Q: What does HSE03 give for magnesium germanium phosphide (#115) (-0.5% uniaxial strain along [100])?
A: The calculated band gap is 0.83 eV.
Measurements on unstrained MgGeP2 (sphalerite, F-43m) find a band gap of 2.0 eV.

Q: What does r2SCAN+D3(BJ)-ATM give for NaBC (P63/mmc) (+1.5% biaxial strain in the (0001) plane)?
A: The calculated band gap is 1.44 eV.

Q: What does HSE06 give for Cu2ScAlO4 (R-3m) (2 + 2 superlattice)?
A: The calculated band gap is 3.38 eV.

Task: estimate the r2SCAN+rVV10 result for Y2Mn2FeCoGe4 (C222).
Answer: calculated band gap 0.00 eV

Q: What does HSE12s+SOC give for Ba₃LaN₄ (barium lanthanum nitride) (#139)?
A: The calculated band gap is 0.00 eV.

Q: What does GGA-PBEsol give for Ga3AlAsSb2P (Pm)?
A: The calculated band gap is 0.26 eV.

Task: estimate the HSEsol+SOC result for Ti3S3Se2Te (P3m1).
Answer: calculated band gap 0.00 eV

Task: estimate the AM05 result for SrCuSeF (#129) (on the lattice of SrCuSF).
Answer: calculated band gap 1.84 eV
As measured, SrCuSeF (P4/nmm) has a band gap of 2.8 eV (film, UV-vis-NIR optical transmission).

Task: estimate the mBJ result for zirconium silicon selenide (#129).
Answer: calculated band gap 0.00 eV

Task: estimate the HISS+SOC result for Pb₇Ge₉ (lead germanide) (#156) (on the lattice of Sn7Ge9).
Answer: calculated band gap 0.00 eV

Q: What does vdW-DF3-opt2 give for intermetallic ZrVSn (#129) (on the lattice of ZrTiSn)?
A: The calculated band gap is 0.00 eV.

Q: What does HSE06 give for Nb₅Si (niobium silicide) (#65) (on the lattice of Nb5Ga)?
A: The calculated band gap is 0.00 eV.